Simulation summary

Formula	Symmetry	System	expt.	Method	Remark	Result
AgSi<sub>2</sub>AsP<sub>2</sub>	Cc, #9	-	-	PET-OMat-S (machine-learned potential)	-	lowest zone-centre optic mode frequency (negative when imaginary) 48.21 cm^-1
CsPbF3	R3c	-	-	PBEsol	-	electron band mass 0.82 m_0
GaScN<sub>2</sub>	P-3m1, #164	-	-	HSE06	-	electron band mass 0.25 m_0
Ca<sub>2</sub>CrTaO<sub>6</sub>	C2/m, #12	-	-	OFR2	-	maximum atom-resolved spin moment 2.718 μ_B
TaRu<sub>2</sub>In	Fm-3m, #225	[110], [001] shear strain component = +6.75%	-	PBEsol	-	energy difference ΔE with respect to the unstrained lattice 27.85 meV atom⁻¹; σ<sub>shear</sub> 8.547 GPa
Al<sub>2</sub>Se<sub>3</sub>S<sub>2</sub>	Cm, #8	-1% strain applied along the [010] axis	-	optB88-vdW	-	hole conductivity effective mass (directional harmonic mean) 2.103 m_0
CrCu<sub>5</sub>	Cm, #8	-	-	r²SCAN	-	magnetization M 0.00 μB/atom
TiIr<sub>2</sub>Ga	I4/mmm, #139	-1% strain applied along the [001] axis	-	HSE06	-	computed bandgap energy 0.00 eV
C<sub>7</sub>H<sub>3</sub>F<sub>2</sub>As	P2<sub>1</sub>/m, #11	at 2 GPa	-	HSE06+D3	-	cell parameter a 3.692 Å; b lattice parameter 7.369 Å; c 11.26 Å; mass density 2.169 g/cm^3; average nearest-neighbour interatomic distance 1.255 Å; shortest As–neighbor distance in the first coordination shell 1.653 Å
lutetium oxyselenide (Lu<sub>2</sub>O<sub>2</sub>Se)	P-3m1, #164	-	-	HSEsol	-	computed E<sub>g</sub> (direct) 3.001 eV
Pd2Pt6In	Imm2	-	-	vdW-DF-cx	-	density of states N(E) averaged over approximately E<sub>F</sub> ± 0.2 eV 1.048 states/eV per atom
Ba<sub>5</sub>Sb<sub>2</sub>OTe	P4/mmm, #123	-	-	HSE06	-	cell parameter a 5.204 Å; c 12.79 Å; mass density 5.148 g/cm^3; average nearest-neighbour interatomic distance 3.141 Å
Al<sub>2</sub>SeS	R3m, #160	-	-	rev-vdW-DF2	-	bulk modulus 32 GPa
Ga<sub>7</sub>AlSe<sub>8</sub>	P3m1, #156	-	-	LDA	-	electron band mass 0.12 m_0
lead(II) tungstate (PbWO<sub>4</sub>)	I4<sub>1</sub>/amd, #141	-	PbWO4 (scheelite, I41/a): highest zone-centre phonon 906 cm⁻¹ (300 K, Raman scattering)	PBEsol	without LO-TO splitting	highest phonon wavenumber at q = 0 (without LO–TO splitting) 935 cm^-1
Ca<sub>6</sub>In<sub>2</sub>O	Fm-3m, #225	+2% equibiaxial strain in (110)	-	SevenNet-0 (machine-learned potential)	-	atomic volume 29.2 A^3/atom
VTi<sub>5</sub>ZrN<sub>7</sub>	R3m, #160	-	-	r2SCAN+rVV10	doubtful: it includes the strain energy of another functional's geometry	ΔE<sub>f</sub> -1.89 eV atom⁻¹
UNi<sub>2</sub>Sn	Fm-3m, #225	-	-	N12	-	bulk modulus 148 GPa
CaFeNiSi<sub>2</sub>	I-4m2, #119	biaxially strained by -3% in the (001) plane, cell otherwise fixed	-	WC	-	density of states N(E) averaged over approximately E<sub>F</sub> ± 0.2 eV 0.440 states/eV per atom; energy difference ΔE with respect to the unstrained lattice 27.51 meV atom⁻¹; average of the two in-plane principal stresses (tension taken as positive) -10.57 GPa
Ni<sub>4</sub>Se	P-42<sub>1</sub>c, #114	-	-	PBEsol	-	atomic volume 11.7 A^3/atom
Pb<sub>3</sub>GeS<sub>3</sub>Se	R3m, #160	-	-	PET-OMAD-S (machine-learned potential)	without LO-TO splitting	highest phonon wavenumber at q = 0 (without LO–TO splitting) 226 cm^-1
BaGe<sub>3</sub>O<sub>4</sub>	P-62c, #190	+0.8% equibiaxial strain in (10-10)	-	HSE06	-	computed bandgap energy 3.13 eV
LiAgInTaTe4	P222	-	-	PET-OMAD-S (machine-learned potential)	without LO-TO splitting	highest phonon wavenumber at q = 0 (without LO–TO splitting) 385 cm^-1
NbRu4Mo	C2/m	-	-	r²SCAN	-	θ<sub>D</sub>^el 373.5 K
Cs<sub>3</sub>SeO<sub>4</sub>F	I4/mcm, #140	-	-	MVS	-	computed bandgap energy 5.48 eV
Ni<sub>8</sub>GaGe<sub>2</sub>	Immm, #71	-	-	r²SCAN	-	atomic volume 11.6 A^3/atom
VW	Cmmm	-	-	MACE-MPA-0 (machine-learned potential)	-	atomic volume 14.9 A^3/atom
Ruddlesden-Popper distrontium stannate	I4/mmm, #139	at 1.5 GPa	-	PET-MAD-S 1.6 (machine-learned potential)	-	atomic volume 14.7 A^3/atom
iron(III) arsenate (FeAsO<sub>4</sub>)	C2, #5	same cell size and shape as FePO<sub>4</sub>	-	mBEEF	-	magnetization M 0.00 μB/atom
Pd5AuC2	C2	-	-	r²SCAN	-	ΔE<sub>f</sub> 0.24 eV atom⁻¹
OsS2Br12	C2/m	on the lattice of OsSe2Br12	-	HSE12s	-	computed bandgap energy 1.47 eV
Sn<sub>4</sub>Cd<sub>2</sub>S<sub>3</sub>Te<sub>3</sub>	P3m1, #156	same cell size and shape as Sn<sub>4</sub>Ge<sub>2</sub>S<sub>3</sub>Te<sub>3</sub>	-	TPSS	-	density of states N(E) averaged over approximately E<sub>F</sub> ± 0.4 eV 0.137 states/eV per atom